Task: estimate the PET-OMAD-S (machine-learned potential) result for rhombohedral Li2TaNbO6 in R-3.
Answer: bulk elastic modulus 140 GPa

Q: What does PET-OMat-S (machine-learned potential) give for CrNbCN in R3m?
A: The bulk elastic modulus is 256 GPa.

Q: What does PET-MAD-S 1.6 (machine-learned potential) give for orthorhombic In7GaP4As4 in Pmm2?
A: The bulk elastic modulus is 61 GPa.

Task: estimate the PET-OMat-S (machine-learned potential) result for NbAlBi in Cc.
Answer: bulk elastic modulus 86 GPa

Q: What does PET-MAD-S 1.6 (machine-learned potential) give for rhombohedral Sr2NF in R-3m?
A: The bulk elastic modulus is 57 GPa.

Task: estimate the rev-vdW-DF2 result for Rb2Ca2Cl5Br in Cmmm.
Answer: bulk elastic modulus 26 GPa

Task: estimate the PBEsol result for tetragonal TaAs in I41md (using the TaP cell parameters).
Answer: bulk elastic modulus 289 GPa

In experiments on Ti (P6/mmm), the bulk modulus is 138 GPa (ω).
Q: What does LDA give for ω-Ti?
A: The bulk elastic modulus is 127 GPa.

Q: What does MACE-MPA-0 (machine-learned potential) give for monoclinic HfTiNb2N4 in P2/m?
A: The bulk elastic modulus is 292 GPa.

Q: What does PET-OMAD-S (machine-learned potential) give for LaIn2N3 in P-3m1?
A: The bulk elastic modulus is 149 GPa.

Task: estimate the rigid-ion Morse (force field) result for cubic Mg4SnSiO8 in F-43m.
Answer: bulk elastic modulus 149 GPa

Q: What does MACE-MPA-0+D3(BJ) (machine-learned potential) give for orthorhombic SiTeO4 in Cmmm?
A: The bulk elastic modulus is 226 GPa.

Task: estimate the PET-OMAD-S+D3(BJ) (machine-learned potential) result for hexagonal In4Se3S in P-6m2.
Answer: bulk elastic modulus 36 GPa

Experiment gives MoTe2 (P63/mmc) a bulk modulus of 39.41 GPa (powder, synchrotron X-ray diffraction in a diamond anvil cell).
Q: What does PBE give for cubic MoTe2 in Pa-3?
A: The bulk elastic modulus is 82 GPa.

Task: estimate the PET-OMat-S (machine-learned potential) result for cubic NiPdSi in F-43m (using the PtPdSi cell parameters).
Answer: bulk elastic modulus 92 GPa

Q: What does PET-OMat-S (machine-learned potential) give for tetragonal PtAg2Au3 in P4mm?
A: The bulk elastic modulus is 130 GPa.